Computed values

HSE06@PBE gives the tantalum iridium oxide TaIrO$_4$ (space group P2$_1$/c) (at a pressure of 5 GPa) a calculated band gap E$_g$ of 1.70 eV.
DFT-r2SCAN predicts that xenotime YPO$_4$ has an average volume per atom of 12.0 Å³ per atom. Experiment gives it a volume of 11.94 Å³/atom (diffraction).
DFT (LDA) predicts that an isolated sheet of ReMoSe$_3$S (uniaxial strain ε$_{xx}$ = +2.4%, x ∥ shortest lattice vector) has a density of states within about 0.2 eV of the Fermi energy of 0.543 states/eV per atom.
DFT (LDA) gives NbTeF$_2$ (space group P4/mmm) ((001)-plane biaxial strain: +1.2%) an average volume per atom of 21.6 Å³ per atom.
DFT-r2SCAN predicts that the scandium antimonide ScSb (space group P6$_3$/mmc) (remark: doubtful) has a density of states within about 0.2 eV of the Fermi energy of 0.072 states/eV per atom.
DFT-PBEsol predicts that the aluminum iron oxide AlFe$_3$O$_6$ (space group R3) has a density ρ of 5.112 g/cm³, a mean nearest-neighbour distance of 1.893 Å, a length of lattice vector a of 4.916 Å, a c of 13.53 Å and a mean Al-site bond distance (CN = 6) of 1.918 Å.
DFT-PBE predicts that the tungsten carbide W$_6$C$_5$ (space group C2/m) has a density ρ of 15.86 g/cm³, a mean nearest-neighbour distance of 2.157 Å, a length of lattice vector a of 5.309 Å, a lattice parameter b of 9.200 Å, a c of 5.287 Å and a ∠(a, c) of the conventional cell of 109.4 °.
HSE06@PBE gives SnZn$_2$GeO$_6$ (space group R3) a calculated band gap E$_g$ of 3.25 eV.
SevenNet-0+D3(BJ) (machine-learned potential) gives MgSiNSb (space group P3m1) (-2% [0001] uniaxial strain) (remark: doubtful: it relaxed to a cell whose proportions differ from the given one's by over 8%) a lowest zone-center optical phonon frequency (negative if imaginary) of 97.07 cm^-1.
rev-vdW-DF2 gives the calcium tin cadmium oxide CaSnCdO$_3$ (space group P4mm) an average volume per atom of 16.3 Å³ per atom.
DFT-PBEsol predicts that Zr$_3$Si$_3$N$_8$ (space group R$\bar{3}$m) has an average volume per atom of 10.8 Å³ per atom.
DFT-PBE predicts that the manganese copper antimonide MnCu$_7$Sb$_4$ (space group Amm2) (+1% [001] uniaxial strain) has a magnetization M of 0.27 μ_B/atom.